Ba1 Cl1 P1 Pb1 in Pmm2 by r2SCAN+rVV10 → lattice parameter a 4.314 Å, lattice parameter b 6.224 Å, cell length c 4.672 Å, ρ_calc 5.440 g/cm³, mean NN distance 2.938 Å
Ni1 Ru3 W2 in Cm by DFT-r2SCAN → lattice parameter a 8.960 Å, lattice parameter b 2.722 Å, cell length c 7.557 Å, ρ_calc 14.47 g/cm³, mean NN distance 2.624 Å, conventional unit cell angle β 114.7 °
N3 Nb1 Ti2 in Immm by DFT-r2SCAN → lattice parameter a 3.032 Å, lattice parameter b 4.302 Å, cell length c 9.151 Å, ρ_calc 6.419 g/cm³, mean NN distance 2.122 Å, shortest bond length from N to its first coordination sphere 2.110 Å
Pb1 Sn2 Te4 Zn1 in Pmm2, pressurized to 0.5 GPa by DFT-r2SCAN → lattice parameter a 4.396 Å, lattice parameter b 6.314 Å, cell length c 9.065 Å, ρ_calc 6.733 g/cm³, mean NN distance 2.961 Å, shortest bond length from Te to its first coordination sphere 2.657 Å
Hf2 O8 Ti1 Zr1 in Pm, ε_[001] = +2%, uniaxial by DFT-PBEsol → lattice parameter a 6.251 Å, lattice parameter b 3.918 Å, cell length c 9.621 Å, ρ_calc 4.398 g/cm³, mean NN distance 1.931 Å, shortest bond length from Ti to its first coordination sphere 1.799 Å
bismuth tungsten oxide (Bi2WO6) in Aea2 by DFT-HSE06 → lattice parameter a 5.491 Å, lattice parameter b 16.69 Å, cell length c 5.545 Å, ρ_calc 9.123 g/cm³, mean NN distance 1.962 Å, shortest bond length from O to its first coordination sphere 1.781 Å; vs measured: Bi2WO6 (Aea2): a = 5.461 Å (nanostructure, powder XRD, on the paper's own axes); Bi2WO6 (Pca21): density = 9.5 g/cm³
Mg1 O3 Zn2 in P-3m1, (0001) in-plane biaxial strain of -0.8% by DFT-HSE06 → lattice parameter a 2.986 Å, cell length c 14.83 Å, ρ_calc 5.888 g/cm³, mean NN distance 2.116 Å, shortest bond length from Zn to its first coordination sphere 2.130 Å, maximum first-shell bond length around zinc 2.138 Å
Zr3Rh2Ga4 in P-6 by DFT-r2SCAN → lattice parameter a 6.937 Å, cell length c 3.709 Å, ρ_calc 8.146 g/cm³, mean NN distance 2.652 Å, shortest bond length from Zr to its first coordination sphere 2.779 Å, maximum first-shell bond length around zirconium 3.105 Å
Ca1 Cu2 Ge1 Te4 in Fmm2 by DFT-PBEsol → lattice parameter a 9.148 Å, lattice parameter b 9.149 Å, cell length c 11.31 Å, ρ_calc 5.265 g/cm³, mean NN distance 2.644 Å
Li1 N1 O1 Ti1 in Pmmn by DFT-PBEsol → lattice parameter a 2.948 Å, lattice parameter b 4.049 Å, cell length c 6.011 Å, ρ_calc 3.925 g/cm³, mean NN distance 2.009 Å
C14H18Ag2Cl4N2 in C2/m, -3% biaxial strain in the (001) plane by HSE06+D3 → lattice parameter a 17.22 Å, lattice parameter b 6.598 Å, cell length c 8.252 Å, ρ_calc 2.149 g/cm³, mean NN distance 1.301 Å, shortest bond length from N to its first coordination sphere 1.344 Å
Cu4 Hf1 Se6 Zr1 in Pm, ε_[010] = -1.6%, uniaxial by r2SCAN+D3(BJ) → lattice parameter a 7.001 Å, lattice parameter b 3.696 Å, cell length c 9.981 Å, ρ_calc 6.525 g/cm³, mean NN distance 2.461 Å, shortest bond length from Se to its first coordination sphere 2.440 Å
alpha-Bi2O3 in P21/c, +1.5% biaxial strain in the (001) plane by DFT-r2SCAN → lattice parameter a 5.969 Å, lattice parameter b 8.303 Å, cell length c 7.477 Å, ρ_calc 9.099 g/cm³, mean NN distance 2.158 Å, shortest bond length from Bi to its first coordination sphere 2.129 Å; vs measured: Bi2O3 (monoclinic alpha, P21/c): a = 5.849, b = 8.166, c = 7.51 Å (P21/c setting, on the paper's own axes); unstrained Bi2O3 (bismite, P21/c): density = 9200 kg/m³ (298 K)
HfTi2PdNi3As4 in Pm by DFT-r2SCAN → lattice parameter a 6.317 Å, lattice parameter b 3.748 Å, cell length c 7.220 Å, ρ_calc 8.318 g/cm³, mean NN distance 2.433 Å, conventional unit cell angle β 90.35 °
Ga1 Ti2 Zn1 in P4/mmm, (001) in-plane biaxial strain of +3.6% by DFT-r2SCAN → lattice parameter a 4.147 Å, cell length c 3.645 Å, ρ_calc 6.115 g/cm³, mean NN distance 2.761 Å, shortest bond length from Zn to its first coordination sphere 2.761 Å, maximum first-shell bond length around zinc 2.932 Å
ZrTaSi in I4/mmm by DFT-r2SCAN → lattice parameter a 3.847 Å, cell length c 14.73 Å, ρ_calc 9.147 g/cm³, mean NN distance 2.753 Å